Bi12TiO20 (I23): calculated and measured properties

Band gap
- calculated, BLYP: 2.56 eV
- calculated, PBE0: 4.33 eV
- calculated, G0W0 from r2SCAN, on the r2SCAN structure: 3.72 eV
- calculated, an optimally tuned hybrid with spin-orbit coupling, on the r2SCAN structure: 3.40 eV
- calculated, LDA: 2.22 eV
- calculated, HSE06: 3.53 eV
- calculated, G0W0 from r2SCAN: 3.66 eV
- calculated, r2SCANh, on the r2SCAN structure: 3.52 eV
- calculated, HSE06 with spin-orbit coupling, on the r2SCAN structure: 3.22 eV
- calculated, GW (G0W0 from r2SCAN): 3.72 eV
- calculated, PBE: 2.43 eV
- calculated, GW (G0W0 from PBEsol): 3.21 eV
- calculated, mTASK, on the r2SCAN structure: 3.95 eV
- calculated, r2SCAN: 2.86 eV
- measured: 3.1 eV (optical absorption edge)
- measured: 2.9 eV (optical gap, sillenite, approximate absorption edge)

C11
- calculated, vdW-DF2: 99 GPa
- calculated, HSE06+D3: 144 GPa
- calculated, BEEF-vdW: 102 GPa
- calculated, PBEsol: 124 GPa
- calculated, PBE0: 119 GPa
- calculated, r2SCAN: 127 GPa
- calculated, PBE+D3: 122 GPa
- calculated, revTPSS: 123 GPa
- calculated, PBE: 102 GPa
- calculated, LDA: 140 GPa
- calculated, LAK: 116 GPa
- calculated, revPBE: 83.3 GPa
- calculated, HSE06: 117 GPa
- calculated, BLYP: 79.3 GPa
- measured: 125 GPa (295 K)

Density
- calculated, HSE06: 8.9 g/cm³
- calculated, r2SCAN+rVV10: 9.17 g/cm³
- calculated, r2SCANh: 9.01 g/cm³
- calculated, r2SCAN: 8.96 g/cm³
- measured: 9.1 g/cm³ (sillenite, single crystal, pycnometry)
- measured: 9074 kg/m³, or 9.074 g/cm³

Static dielectric constant
- calculated, r2SCANh: 43.1
- calculated, r2SCAN: 41.6
- measured: 47.9 (295 K)

Lattice constant a
- calculated, HSE06+D3: 10.06 Å
- calculated, PBE0: 10.23 Å
- calculated, revPBE+D3: 10.17 Å
- calculated, PBE: 10.35 Å
- calculated, SCAN: 10.18 Å
- calculated, r2SCAN: 10.22 Å
- calculated, PBEsol: 10.14 Å
- calculated, vdW-DF2: 10.56 Å
- calculated, rev-vdW-DF2: 10.22 Å
- calculated, revTPSS: 10.17 Å
- calculated, AM05: 10.2 Å
- calculated, HSE06: 10.24 Å
- calculated, B3LYP: 10.42 Å
- calculated, LDA: 10.01 Å
- measured: 10.176 Å (γ, bcc sillenite)
- measured: 10.188 Å (X-ray diffraction)
- measured: 10.174 Å (sillenite, single crystal)
- measured: 10.177 Å (sillenite, single crystal)

C44
- calculated, BLYP: 10.2 GPa
- calculated, r2SCAN+D4: 25.7 GPa
- calculated, r2SCAN: 23.5 GPa
- calculated, vdW-DF2: 19.4 GPa
- calculated, optB86b-vdW: 25.6 GPa
- calculated, revPBE+D3: 26.3 GPa
- calculated, PBE0: 18.9 GPa
- calculated, HSE06: 18.1 GPa
- calculated, LDA: 28.2 GPa
- calculated, MS2: 26 GPa
- calculated, PBEsol: 25.3 GPa
- calculated, optB88-vdW: 24.7 GPa
- calculated, rVV10: 24.4 GPa
- calculated, PBE: 19.5 GPa
- measured: 25 GPa (295 K, piezoelectric resonance)
- measured: 24 GPa (295 K)